Task: estimate the r²SCANh result for Ba<sub>4</sub>AsTe<sub>2</sub>Br (I4/mmm, no. 139).
Answer: computed E<sub>g</sub> (direct) 1.60 eV, computed band gap including spin-orbit coupling 1.48 eV, density ρ 4.78 g/cc and E<sub>hull</sub> (compound itself excluded from the hull) 24 meV/atom

Task: estimate the r²SCAN+rVV10 result for HgBeTe2 (P-4m2).
Answer: modulus of elasticity in shear 22 GPa and Young's modulus 58 GPa

Q: What does derived from a search for surface states (r²SCAN) give for elemental silicon?
A: The surface band gap as a percentage of the bulk gap at the semi-local level is 40 %.

Q: What does r²SCAN+rVV10 give for CsAu (Pm-3m)?
A: The E<sub>f</sub> is -0.3 eV atom⁻¹.

Q: What does r2SCAN meta-GGA give for gold (nonmagnetic calculation)?
A: The cell volume per atom is 18 Å³ per atom.
In experiments on Au (Fm-3m), the volume is 16.96 Å³/atom (diffraction).

Task: estimate the r2SCAN meta-GGA result for Nb<sub>5</sub>Ge<sub>4</sub> (Pnma, no. 62).
Answer: E<sub>f</sub> -0.5 eV atom⁻¹

Task: estimate the r²SCAN+rVV10 result for TlSnNb<sub>2</sub>S<sub>4</sub> (P-3m1, no. 164) (remark: the magnetic order is undecided).
Answer: maximum on-site magnetic moment 0.14 μ_B, μ<sub>0M</sub> 0.02 T, magnitude of the spin polarization at the Fermi level 19 % and energy change from FM to the most stable non-FM ordering 0.0 meV per magnetic atom

Q: What does RPBE give for the (10-10) surface of Sc<sub>2</sub>CSe (P6<sub>3</sub>/mmc, no. 194) (remark: on (10−10), N next to Sc, H to C)?
A: The final-state energy E<sub>FS</sub> for NH<sub>3</sub> dissociation (adjacent fragments, RPBE) is -0.68 eV.

Task: estimate the HSE06 hybrid DFT result for Be<sub>4</sub>Si<sub>4</sub>SbAs<sub>7</sub> (P1, no. 1).
Answer: computed VBM–CBM gap 1.3 eV

Task: estimate the r2SCAN meta-GGA result for the (110) surface of La<sub>5</sub>Y<sub>3</sub>O<sub>12</sub> (I2<sub>1</sub>2<sub>1</sub>2<sub>1</sub>, no. 24).
Answer: surface energy per unit area 1.0 J m-2

Q: What does an optimally tuned hybrid (PBE-based) give for In2GaAlAs4 (I-4)?
A: The tuned short-range exact-exchange admixture is 26.3 % and the mean-square spread of the Wannier orbital chosen for optimal tuning is 3.81 Å².

Task: estimate the LAK result for BaCdSe<sub>2</sub> (Pnma, no. 62).
Answer: computed VBM–CBM gap 2.0 eV

Task: estimate the r²SCAN+rVV10 result for Cs4Ni2Te5S (P1).
Answer: cell volume per atom 36 Å³ per atom

Q: What does GGA-PBEsol give for bismuth thioiodide (P-3m1, no. 164) (compare: structure)?
A: The PBEsol equilibrium volume is 32.20 Å³ per atom and the PBEsol formation energy is -0.403 eV atom⁻¹.
In experiments on BiSI (Pnma), the volume is 29.62 Å³/atom (diffraction) and the formation enthalpy is -120 kJ/mol (at 298 K, by electromotive force measurements).

Q: What does r2SCAN meta-GGA give for Ta4Pd (I4/mmm)?
A: The density ρ is 15.85 g/cc, the E<sub>coh</sub> per atom is 7.28 eV atom⁻¹ and the N(E<sub>F</sub>) is 0.849 per eV per atom.

Task: estimate the r2SCAN meta-GGA result for ThPdIn (P-62m).
Answer: modulus of elasticity in shear 41 GPa and Young's modulus 108 GPa

Q: What does HSE06 hybrid DFT give for LiAgSc<sub>2</sub>Se<sub>2</sub>S<sub>2</sub> (R-3m, no. 166)?
A: The E<sub>f</sub> is -1.6 eV atom⁻¹.

Q: What does HSE06 hybrid DFT give for KLaCu<sub>4</sub>O<sub>8</sub> (I-4m2, no. 119)?
A: The E<sub>f</sub> is -1.1 eV atom⁻¹.

Q: What does r²SCAN+rVV10 give for HfNi<sub>8</sub>InGa<sub>6</sub> (Pm-3m, no. 221)?
A: The E<sub>f</sub> is -0.3 eV atom⁻¹.

Task: estimate the r2SCAN meta-GGA result for Fe5Ge4 (I4/m).
Answer: modulus of elasticity in shear 49 GPa and Young's modulus 128 GPa

Q: What does rev-vdW-DF2 give for SiAsS (P-1, no. 2)?
A: The cell volume per atom is 23 Å³ per atom.

Task: estimate the r2SCAN meta-GGA result for TiNiPt<sub>2</sub> (P4/mmm, no. 123).
Answer: total magnetic moment per atom 0.0 μB per atom

Q: What does r²SCAN+rVV10 give for Rb<sub>4</sub>Sn<sub>2</sub>Te<sub>7</sub> (C2/c, no. 15)?
A: The E<sub>f</sub> is -0.8 eV atom⁻¹.

Task: estimate the r²SCAN+rVV10 result for the (11-20) surface of antimony(III) azide (R-3, no. 148).
Answer: surface energy per unit area 0.2 J m-2